{"compound": "RbKAgSb", "space_group": "P-6m2", "method": "DFT-HSE06", "calculated band gap [eV]": 0.29}
{"compound": "Nb₂RuTi₃", "space_group": "P6₃/mmc", "method": "DFT-HSE06", "volume [Å³/atom]": 16.6}
{"compound": "Li₂Ga₂SiS₆", "space_group": "Cc", "method": "DFT (LDA)", "mean electron effective mass [m_e]": 0.44}
{"compound": "La₃CuPbSe₇", "space_group": "P6₃", "method": "DFT-r2SCAN", "calculated band gap [eV]": 0.59}
{"compound": "1T-HfSe₂", "space_group": "P3̄m1", "system": "uniaxial strain ∥ [0001]: +3%, transverse dimensions constant", "method": "HSE06+D3", "calculated band gap [eV]": 1.15, "measured": "unstrained HfSe2 (CdI2 type, P-3m1): band gap = 1.13 eV (indirect, optical absorption)"}
{"compound": "Zr₂FeIr₂CoAl₂", "space_group": "P4̄m2", "method": "MACE-MPA-0 (machine-learned potential)", "volume [Å³/atom]": 15.2}
{"compound": "Zn₇InN₂", "space_group": "P4/mmm", "system": "using the Mn₇InN₂ cell parameters", "method": "DFT-r2SCAN", "remark": "doubtful", "density of states within about 0.2 eV of the Fermi level [states/eV per atom]": 0.220}
{"compound": "Sn₇Si₂C", "space_group": "R3m", "method": "DFT-PBEsol", "density of states within about 0.2 eV of the Fermi level [states/eV per atom]": 0.300}
{"compound": "Fe₂Co₂Cu₅Au₃", "space_group": "Cm", "system": "(001)-plane biaxial strain: -1.5%", "method": "DFT-HSE06", "density of states within about 0.4 eV of the Fermi level [states/eV per atom]": 0.266, "spin polarisation near the Fermi level [%]": -15.05, "largest spin moment on one atom [μB]": 3.242}
{"compound": "MgTeMoO₆", "space_group": "P2₁2₁2", "system": "(001)-plane biaxial strain: +1%", "method": "rev-vdW-DF2", "volume [Å³/atom]": 13.4, "measured": "unstrained MgTeMoO6 (P21212): volume = 13.12 Å³/atom (296 K, diffraction)"}
{"compound": "Pb₃Cd₂S₃Te₂", "space_group": "R3m", "system": "uniaxially strained by -1.5% along [11̄00]", "method": "DFT-r2SCAN", "hole mass (harmonic mean over directions) [m_e]": 0.438, "energy relative to the unstrained cell [meV/atom]": 0.990, "uniaxial stress, positive in tension [GPa]": -0.767}
{"compound": "Sr₂Ru₄CuSb₃", "space_group": "P4̄m2", "method": "DFT-HSE06", "calculated band gap [eV]": 0.00}
{"compound": "Rh", "space_group": "Fm-3m", "system": "+1% biaxial strain in the (110) plane", "method": "TPSS", "density of states within about 0.2 eV of the Fermi level [states/eV per atom]": 1.355, "mean Fermi velocity [10⁵ m/s]": 5.905, "energy relative to the unstrained cell [meV/atom]": 5.099, "mean in-plane stress, positive in tension [GPa]": 5.812}
{"compound": "RbAlP", "space_group": "C2/m", "system": "uniaxially strained by +1.6% along [010]", "method": "GLLB-SC", "calculated band gap [eV]": 1.57}
{"compound": "V₃SnO₈", "space_group": "P2", "system": "(100)-plane biaxial strain: +2.25%", "method": "DFT-PBEsol", "volume [Å³/atom]": 10.4}
{"compound": "AgAuIn₂Te₄", "space_group": "I4̄", "method": "DFT-HSE06", "calculated smallest direct gap [eV]": 0.477}